Simulation summary

Ca3SeC3 [P-6m2, no. 187] was studied in B3LYP, where its volume equals 19.5 Å³/atom.
Within B3LYP, SnGe2SiO8 [C2/m] is found to have a volume of 9.7 Å³/atom.
Within DFT-r2SCAN, BaSrCa2Cu [P4/mmm, no. 123] is found to have a volume of 42.3 Å³/atom.
Within HSE06+BSE, Cs2CaCl2I2 [I4/mmm] (+1.5% uniaxial strain along [100]) is found to have a refractive index at 589 nm with excitons of 1.921.
Within HISS, MgCd4Se5 [R3m] is found to have a bulk modulus of 54 GPa.
Within WC, SrLa2ZrO6 [R3, no. 146] is found to have a computed smallest direct gap of 4.354 eV.
Zr4PtCu [I422, no. 97] was studied in DFT-HSE06, where its density of states within about 0.2 eV of the Fermi level equals 0.739 states/eV per atom.
Within DFT (LDA), YScGe2O7 [C2, no. 5] (remark: doubtful: it includes the strain energy of another functional's geometry) is found to have an energy of formation of -2.90 eV/atom.
Within DFT-r2SCAN, ZnTlAlS4 [I-4, no. 82] is found to have a mean electron mass of 0.29 m_e.
Within AM05, TiMoPtAl5 [Pmm2, no. 25] is found to have a density of states within about 0.2 eV of the Fermi level of 0.570 states/eV per atom.
BaSrAl2Ga2O8 [P-3] (-0.5% biaxial strain in the (0001) plane) was studied in r2SCAN+SOC, where its computed smallest direct gap equals 4.358 eV.
Within r2SCAN+rVV10, LaScPd2Ga2 [P-3m1] is found to have a density of states within about 0.2 eV of the Fermi level of 0.650 states/eV per atom.
Mg2ZnIn [Cmmm, no. 65] (on the lattice of Mg2AuIn) was studied in DFT-r2SCAN (remark: doubtful), where its mean Fermi velocity equals 10.27 10⁵ m/s.
Co3MgC [Pm-3m, no. 221] (on the lattice of Co3ZnC) was studied in DFT-r2SCAN, where its computed band gap equals 0.00 eV.
Within DFT-PBEsol, Zr2Pt2SnSi [R3m, no. 160] is found to have a static permittivity of 20.8.
HfZr2GeO8 [Cmm2] was studied in DFT-PBEsol, where its energy of formation equals -2.98 eV/atom.
NaCl-type tin selenide (-4.5% uniaxial strain along [111], other dimensions held) was studied in DFT-PBEsol, where its lowest optical phonon at the zone centre (negative if imaginary) equals 60.36 cm⁻¹.
When unstrained CdS (zincblende, F-43m) is measured, the band gap is 2.4 eV (300 K, direct). zinc-blende CdS [F-43m] (+3% shear strain between [110] and [001]) was studied in PBEsol+D3, where its computed band gap equals 0.84 eV.
Co2WAl [P4/mmm, no. 123] was studied in PET-OMAD-S (machine-learned potential) (remark: without LO-TO splitting), where its top optical phonon equals 352 cm-1.
Mn3FeNi2 [P4/mmm, no. 123] was studied in SevenNet-l3i5 (machine-learned potential) (remark: doubtful: it relaxed to a cell whose proportions differ from the given one's by over 8%), where its elastic constant C44 equals 112.5 GPa and its Poisson's ratio (Hill average) equals 0.396.
Within PBEsol+DMFT, Ti6CoSe2 [P-62m, no. 189] is found to have a computed band gap of 0.00 eV.
ZrSnSSe3 [P3m1, no. 156] (at 1.5 GPa) was studied in r2SCAN+D3(BJ)-ATM, where its computed band gap equals 0.71 eV.
VCuAl2 [P4/mmm, no. 123] was studied in HISS, where its elastic constant C13 equals 92.26 GPa, its elastic constant C33 equals 252.6 GPa, its elastic constant C44 equals 90.46 GPa, its Poisson's ratio (Hill average) equals 0.234, its longitudinal speed of sound in a polycrystal equals 7.203 km/s and its transverse speed of sound in a polycrystal equals 4.247 km/s.
Within DFT-HSE06, GdCuOSe [P4/nmm, no. 129] (+0.75% uniaxial strain along [100]) is found to have a largest spin moment on one atom of 6.932 μB, an energy relative to the unstrained cell of 0.439 meV/atom and a uniaxial stress, positive in tension of 1.105 GPa.
ordered PbSe0.5Te0.5 [Pmm2, no. 25] was studied in PET-OMat-S (machine-learned potential), where its volume equals 33.3 Å³/atom.
Experimentally, TaNi3 (I4/mmm) has a volume of 12.26 Å³/atom (diffraction). D022 TaNi3 [I4/mmm, no. 139] was studied in HISS, where its volume equals 11.8 Å³/atom.
In experiments on unstrained TiCu2Al (Fm-3m), the volume is 13.66 Å³/atom (diffraction). TiCu2Al [Fm-3m] (-1.5% uniaxial strain along [110]) was studied in DFT-HSE06, where its volume equals 13.5 Å³/atom.
AgCuAsO4 [I-4, no. 82] was studied in r2SCAN-L (remark: doubtful: the gap is so narrow that the bands may be inverted), where its hole mass (harmonic mean over directions) equals 1.356 m_e.
NiAu2Sn2 [P-6m2, no. 187] was studied in r2SCAN-L, where its computed band gap equals 0.00 eV.
Within DFT-PBEsol, ordered HgS0.375Se0.625 [R3m, no. 160] is found to have an elastic constant C44 of 12.67 GPa, a Poisson's ratio (Hill average) of 0.376, a longitudinal speed of sound in a polycrystal of 3.055 km/s, a transverse speed of sound in a polycrystal of 1.363 km/s and an elastic Debye temperature of 151.7 K.
Within DFT-r2SCAN, Cu2B2SSe3 [C2] is found to have a mean electron mass of 0.43 m_e.
Within BEEF-vdW, Cs2OsO2Br4 [C2/m, no. 12] is found to have a mean electron mass of 1.06 m_e.